Simulation summary

WCo4Pd4 [Cm] by HSE06 hybrid DFT (remark: doubtful: it includes the strain energy of another functional's geometry) -> formation energy 0.0 eV per atom
InGa2Al3As6 [R3, No. 146] by r2SCAN meta-GGA -> bulk modulus 72 GPa
silicon dioxide [P6222, No. 180], uniaxial [0001] strain of -1.2% by GW (G₀W₀@PBE) -> computed smallest direct gap 9.010 eV; vs measured: unstrained SiO2 (P42/mnm): optical gap = 8.75 eV (single crystal, 290 K, optical absorption threshold)
Al5Sc3 [Cmmm, No. 65] by DFT (PBEsol) -> elastic Debye temperature 539.9 K
Ni7Ag [Fmm2, No. 42] by DFT (PBEsol) -> density of states within about 0.2 eV of the Fermi level 1.781 states/eV per atom, spin polarisation near the Fermi level -80.51 %, largest spin moment on one atom 0.604 μB
Pt2CoAl2 [I4/mmm, No. 139] by HSE06 hybrid DFT -> volume 15 Å³ per atom
Ta3HfO8 [Cmmm, No. 65] by DFT (PBEsol) (remark: doubtful: the cells may differ in a second way, such as a distortion that only some of them made, so their differences needn't come from the stated change) -> density of states within about 0.4 eV of the Fermi level 0.888 states/eV per atom
PtSn4 [P3121, No. 152] by DFT (PBEsol) -> elastic constant C33 115.9 GPa, elastic constant C44 32.49 GPa, Poisson's ratio (Hill average) 0.337, longitudinal speed of sound in a polycrystal 3.467 km/s, transverse speed of sound in a polycrystal 1.719 km/s, elastic Debye temperature 199.9 K; vs measured: PtSn4 (orthorhombic PtSn4-type, Ccce): Debye temperature = 210 K (single crystal, calorimetric, specific heat)